We ran PET-OMAD-S (machine-learned potential) on HfZr5N6 in C2/m (+2% biaxial strain in the (100) plane) and found that its volume is 12.0 A^3/atom.
We ran PET-OMat-S (machine-learned potential) on In2NAs in P3m1 and found that its volume is 22.3 A^3/atom.
We ran PBEsol on Au2 Cu1 Sn3 in C2/m (-1% uniaxial strain along [010]) and found that its volume is 21.1 A^3/atom.
We ran MACE-MPA-0 (machine-learned potential) on Bi1 In4 P2 Sb1 in R3m and found that its volume is 32.0 A^3/atom.
When Al8As7Sb in Pmm2 is calculated with GFN1-xTB (tight binding), the volume is 22.1 A^3/atom.
When Hf4ZrN5 in R-3m is calculated with PBE, the volume is 11.7 A^3/atom.
When C4 Ta2 Ti1 V1 in P2/m (+2% biaxial strain in the (010) plane) is calculated with PBE, the volume is 10.7 A^3/atom.
We ran PET-OMat-S (machine-learned potential) on B27 TiSi and found that its volume is 14.9 A^3/atom.
When polar orthorhombic ZrO<sub>2</sub> (-1% biaxial strain in the (001) plane) is calculated with CHGNet 0.3.0 (machine-learned potential), the volume is 11.7 A^3/atom. Experiment gives unstrained ZrO2 (Pca21) a volume of 11.28 Å³/atom (diffraction).
We ran PBE on Ga1 In1 P1 Sb1 in P3m1 (+1.2% biaxial strain in the (0001) plane) and found that its volume is 28.7 A^3/atom.
We ran PBEsol on Al3 As2 Sb1 in Imm2 (+1% biaxial strain in the (001) plane) and found that its volume is 25.1 A^3/atom.
We ran MACE-MPA-0 (machine-learned potential) on La2MoN2O2 in P-6m2 (at 10 GPa) and found that its volume is 15.2 A^3/atom.
We ran PBEsol on GaSb in R-3m (at 2 GPa) and found that its volume is 27.7 A^3/atom.
When Ge1 O4 Zr1 in R-3m is calculated with r2SCAN, the volume is 10.1 A^3/atom. In experiments on Ge1 O4 Zr1 (I41/a), the volume is 10.41 Å³/atom (diffraction).
We ran PBE on Cu3 In2 O6 Sc1 in C2/m (-2.25% uniaxial strain along [100]) and found that its volume is 13.9 A^3/atom.
When hcp Ta in P6<sub>3</sub>/mmc is calculated with MS2, the volume is 18.1 A^3/atom. When Ta (P-421m) is measured, the volume is 18.41 Å³/atom (diffraction).